demicheleite-(I) (BiSI) by r2SCAN+rVV10 (remark: without LO-TO splitting) -> highest optical phonon frequency at Γ 295 1/cm [observed: BiSI (Pnma): highest zone-centre phonon = 284 cm⁻¹ (film, Raman)]